Calculated properties

Calculations on ZnAl2SnN4 (space group Pm) with HSEsol yield a calculated energy band gap of 2.0 eV.
With hybrid DFT (HSE06), we obtain for Co2Ge3Nb3W (space group Amm2, No. 38) a calculated energy band gap of 0.0 eV.
Calculations on BrN3O3Ru (space group P63mc, No. 186) with DD-RSH-CAM+SOC yield a calculated energy band gap of 3.7 eV.
With DFT (PBEsol), we obtain for LaSi2SrZn2 (space group C2/m, No. 12) a calculated energy band gap of 0.0 eV.
With DFT (PBEsol), we obtain for BaBiO6P (space group P312, No. 149) a calculated energy band gap of 1.4 eV.
With HSE06+D3, we obtain for Ga4Se3S (space group P63mc) a calculated energy band gap of 2.0 eV.
With hybrid DFT (HSE06), we obtain for Ti2RuNiAs2 (space group I-42d) a calculated energy band gap of 0.9 eV.
With LAK, we obtain for high-temperature cubic Ni3Sn (P = 16 GPa) a calculated energy band gap of 0.0 eV. Experiment gives Ni3Sn (P63/mmc) at ambient pressure a band gap of 0 eV (metallic, no gap).
With DFT (r2SCAN), we obtain for CrLuO4 (space group C2/c, No. 15) (keeping the LuMoO4 lattice) a calculated energy band gap of 0.0 eV.
Calculations on Ca2MnO4 (space group I4/mmm) with r2SCAN+rVV10 (remark: not the ground state) yield a calculated energy band gap of 0.4 eV.
Calculations on Ag3Ir2Sc3 (space group P-62m, No. 189) with hybrid DFT (HSE06) yield a calculated energy band gap of 0.0 eV.
Calculations on Sn3Cd3S2Te4 (space group Pm) with hybrid DFT (HSE06) yield a calculated energy band gap of 0.0 eV.
With DFT (PBEsol), we obtain for InNi3Sn2 (space group P6/mmm, No. 191) a calculated energy band gap of 0.0 eV.
Calculations on Al2IrMg4Pt (space group P-6m2, No. 187) (P = 6 GPa) with hybrid DFT (HSE06) yield a calculated energy band gap of 0.0 eV.
Calculations on NbPtSnTe6 (space group R3, No. 146) (under biaxial strain of -1% in the (0001) plane) with r2SCAN+rVV10 yield a calculated energy band gap of 0.0 eV.
With hybrid DFT (HSE06), we obtain for AlNO8Sc4Si (space group P21/c, No. 14) a calculated energy band gap of 5.3 eV.